With PET-MAD-S 1.6 (machine-learned potential), we obtain for In3 Y1 (P6_3/mmc) a volume of 25 Å³/atom. Experiment gives In3 Y1 (Pm-3m) a volume of 24.33 Å³/atom (diffraction).
Calculations on W2CrSe4Te2 (P3m1) with r²SCAN+rVV10 (remark: not the ground state; doubtful) yield a volume of 22 Å³/atom.
With AM05, we obtain for Si1 Zn2 Zr1 (P4/mmm) a volume of 15 Å³/atom.
With HSE06, we obtain for Ag1 Ti2 Zn1 (I4/mmm) a volume of 16 Å³/atom.
Calculations on K2TaSCl5 (I4mm) with PET-MAD-S 1.6+D3(BJ) (machine-learned potential) yield a volume of 26 Å³/atom.
With PET-OMAD-S (machine-learned potential), we obtain for Cu2HgSnTe4 (I-42m) a volume of 30 Å³/atom.
With GGA-PBEsol, we obtain for ordered Ga0.25Al0.75N (R3m) a volume of 11 Å³/atom.
Calculations on K2GaF5 (P4/mmm) with PET-MAD-S 1.6 (machine-learned potential) yield a volume of 17 Å³/atom.
With GGA-PBEsol, we obtain for Sr2CoAuN (P4/mmm) a volume of 20 Å³/atom.
Calculations on Bi1 In1 Se2 (R3m) with r²SCAN+SOC yield a volume of 30 Å³/atom.
With HSE06, we obtain for Nb1 O4 Ti1 (Cmmm) a volume of 11 Å³/atom.
Calculations on Bi3 Ga3 Se2 Te4 (P-1) with Hartree-Fock yield a volume of 40 Å³/atom.
Calculations on Ti2 W3 (R-3m) with r²SCAN yield a volume of 16 Å³/atom.
With r²SCAN, we obtain for As1 B1 Si2 (I-42d) (ε_biax = -1.5% in the (001) plane) a volume of 16 Å³/atom.
With HISS+SOC, we obtain for Ag1 Hg2 In1 Se4 (Cm) a volume of 28 Å³/atom.
With SevenNet-l3i5 (machine-learned potential), we obtain for Lu2 O5 Sr3 Te1 (P4/mmm) a volume of 19 Å³/atom.
With rev-vdW-DF2, we obtain for Ca1 P4 Pd2 (I4/mmm) a volume of 19 Å³/atom.
With LAK, we obtain for Al2 La1 Si2 Y1 (P-3m1) a volume of 22 Å³/atom.
Calculations on N1 O1 P1 (P-4) with GGA-PBEsol yield a volume of 13 Å³/atom.
Calculations on Pb5 S2 Sn1 Te4 (Pm) (ε_biax = -3.6% in the (100) plane) with r²SCAN yield a volume of 31 Å³/atom.
Calculations on Hf2ZrTa3Fe6 (Cmmm) with r²SCAN yield a volume of 15 Å³/atom.
Calculations on Al1 Cu1 Ni1 Ti1 (P6_3mc) with r²SCAN yield a volume of 13 Å³/atom.
Calculations on Bi1 Mg1 O3 (R-3) with r²SCAN+D4 yield a volume of 13 Å³/atom.
With PET-MAD-S 1.6 (machine-learned potential), we obtain for Cs4Na4Po3Te (I4mm) a volume of 42 Å³/atom.
With GGA-PBEsol, we obtain for Al1 Ge5 Ni4 Pt2 (I4/mmm) a volume of 13 Å³/atom.
Calculations on V2Ru3Zn (P4/mmm) with r²SCAN+rVV10 yield a volume of 13 Å³/atom.
Calculations on CSi11 (P-4m2) with GFN1-xTB (tight binding) yield a volume of 20 Å³/atom.
Calculations on 4H-zinc sulfide (+1% strain applied along the [0001] axis) with vdW-DF yield a volume of 21 Å³/atom. In experiments on unstrained ZnS (4-layer polytype, P63mc), the volume is 19.81 Å³/atom (diffraction).
Calculations on Pt3 S8 Sn1 (P-3m1) with r²SCAN+D3(BJ) yield a volume of 20 Å³/atom.
With r²SCAN+D3(BJ), we obtain for HgBe4STe4 (R3m) a volume of 23 Å³/atom.
Calculations on MnReIr10 (C2/m) with optPBE-vdW yield a volume of 15 Å³/atom.
Calculations on In1 Tm2 (P6_3/mmc) (4 GPa) with PET-OMat-S (machine-learned potential) yield a volume of 25 Å³/atom. Measurements on In1 Tm2 (P63/mmc) at ambient pressure find a volume of 26.58 Å³/atom (diffraction).